Simulation summary

crystal	symmetry	case	functional	remark	result	observed
InAlPAs	I41md	-	PBEsol	-	density of states within about 0.2 eV of the Fermi energy 0.384 states/eV per atom	-
Zr2FeCo2	Immm	-	SCAN+rVV10	-	density of states within about 0.2 eV of the Fermi energy 0.875 states/eV per atom; spin polarization ratio near the Fermi energy -15.92 %; largest single-site spin moment (m_max) 2.593 Bohr magnetons	-
Pd2In3Bi	Fmm2	-	PBEsol	-	density of states within about 0.2 eV of the Fermi energy 0.377 states/eV per atom; Hill shear modulus 35.12 GPa; Hill Young's modulus EH 93.53 GPa; Poisson's ratio (Voigt–Reuss–Hill average) 0.332; aggregate compressional wave velocity VP 3.695 km s⁻¹; aggregate shear-wave velocity VS 1.855 km s⁻¹	-
InAlTe3	Pm-3m	-	LAK	doubtful	density of states within about 0.2 eV of the Fermi energy 0.610 states/eV per atom	-
La6GeSb2	Amm2	-	PBEsol	-	density of states within about 0.2 eV of the Fermi energy 1.147 states/eV per atom	-
V6SnSb	Pm-3	-	HSE06	doubtful: the cells may be in different spin or electronic states, so their differences needn't come from the stated change	density of states within about 0.2 eV of the Fermi energy 0.555 states/eV per atom	-
HfPt2Se5Te	P3m1	-	r2SCAN-L	-	density of states within about 0.2 eV of the Fermi energy 0.111 states/eV per atom	-
TaSSe	-	sheet, uniaxial strain εxx = +3%, x ∥ shortest lattice vector	r2SCAN+rVV10	-	density of states within about 0.2 eV of the Fermi energy 0.787 states/eV per atom; E_strained − E_unstrained 9.053 meV atom⁻¹; uniaxial stress (tension positive) 2.855 N/m	-
Co2TaSi2	I4/mmm	+2.4% biaxial strain in the (100) plane	TPSS	-	density of states within about 0.2 eV of the Fermi energy 0.472 states/eV per atom	-
Ta2Re4W	C2/m	-	vdW-DF2	-	density of states within about 0.2 eV of the Fermi energy 0.757 states/eV per atom	-
silicon carbide	P-4m2	-0.5% (001) biaxial strain	r2SCAN	-	density of states within about 0.2 eV of the Fermi energy 0.233 states/eV per atom; E_strained − E_unstrained 0.412 meV atom⁻¹; mean in-plane normal stress in the tension-positive convention -1.457 GPa	-
AlAg	Pmma	-	rSCAN	-	density of states within about 0.2 eV of the Fermi energy 0.166 states/eV per atom	-
NbW2CN2	Amm2	-	SCAN	-	density of states within about 0.2 eV of the Fermi energy 0.307 states/eV per atom	-
RuBi2	Fm-3m	-	LDA	-	density of states within about 0.2 eV of the Fermi energy 0.674 states/eV per atom; average Fermi velocity 5.688 10⁵ m/s; structural energy difference relative to the C2/m form 96.07 meV atom⁻¹	-
GaB4Sb3P2	R3m	-	PBEsol	-	density of states within about 0.2 eV of the Fermi energy 0.211 states/eV per atom	-
Nb2Au4Cd3	P-3m1	-	SOGGA	-	density of states within about 0.2 eV of the Fermi energy 0.590 states/eV per atom	-
Ga4BN4As	R3m	at p = 2 GPa	LDA	-	density of states within about 0.2 eV of the Fermi energy 0.124 states/eV per atom	-
NpFe2	Fd-3m	-	r2SCAN	doubtful: the run may have ended in a false, metastable or unconverged electronic or spin state	density of states within about 0.2 eV of the Fermi energy 1.207 states/eV per atom; spin polarization ratio near the Fermi energy -62.54 %; largest single-site spin moment (m_max) 2.354 Bohr magnetons	ordered moment = 1.05 μB (Laves phase, polycrystal, for Fe, 5 K, neutron diffraction)
Sc5AsTe4	Immm	-	BLYP	-	density of states within about 0.2 eV of the Fermi energy 0.902 states/eV per atom	-
Au2AsSe	R-3m	-	PBEsol	-	density of states within about 0.2 eV of the Fermi energy 0.456 states/eV per atom; average Fermi velocity 8.474 10⁵ m/s	-
Ta2TiSiC4	P3m1	+2% (10-10) biaxial strain	r2SCAN+SOC	-	density of states within about 0.2 eV of the Fermi energy 0.453 states/eV per atom; E_strained − E_unstrained 9.835 meV atom⁻¹; mean in-plane normal stress in the tension-positive convention 6.170 GPa	-
Fe3Sn	P6_3/mmc	+1% (10-10) biaxial strain	LDA	-	density of states within about 0.2 eV of the Fermi energy 0.798 states/eV per atom; spin polarization ratio near the Fermi energy -28.57 %; largest single-site spin moment (m_max) 2.129 Bohr magnetons	unstrained Fe3Sn (P63/mmc): ordered moment = 2.2 μB (for Fe, saturation magnetisation)
CrAl3	I4/mmm	uniaxial strain ε = +1% along [001]	r2SCAN	not the ground state	density of states within about 0.2 eV of the Fermi energy 0.313 states/eV per atom; spin polarization ratio near the Fermi energy -14.55 %; largest single-site spin moment (m_max) 2.842 Bohr magnetons	-
Ti6Si2BC	C2/m	+1% (001) biaxial strain	r2SCAN	-	density of states within about 0.2 eV of the Fermi energy 0.621 states/eV per atom; E_strained − E_unstrained 2.505 meV atom⁻¹; mean in-plane normal stress in the tension-positive convention 2.928 GPa	-